In experiments on LaSn3 (Pm-3m), the Debye temperature is 205 K (calorimetric, experimental value quoted from Bucher et al.).
Task: estimate the DFT (PBE) result for L12 LaSn3.
Answer: longitudinal speed of sound in a polycrystal 3.509 km/s, transverse speed of sound in a polycrystal 1.924 km/s and elastic Debye temperature 210.3 K

Task: estimate the PET-OMat-S (machine-learned potential) result for C15 CaPt2 (space group Fd-3m).
Answer: longitudinal speed of sound in a polycrystal 3.965 km/s, transverse speed of sound in a polycrystal 2.053 km/s and elastic Debye temperature 256.1 K

Q: What does CHGNet 0.3.0 (machine-learned potential) give for Pt3Al (space group Pm-3m)?
A: The longitudinal speed of sound in a polycrystal is 3.766 km/s, the transverse speed of sound in a polycrystal is 1.309 km/s and the elastic Debye temperature is 179.2 K.

Q: What does PET-OMat-S+D3(BJ) (machine-learned potential) give for rock-salt BaS (space group Fm-3m)?
A: The longitudinal speed of sound in a polycrystal is 4.219 km/s, the transverse speed of sound in a polycrystal is 2.412 km/s and the elastic Debye temperature is 249.8 K.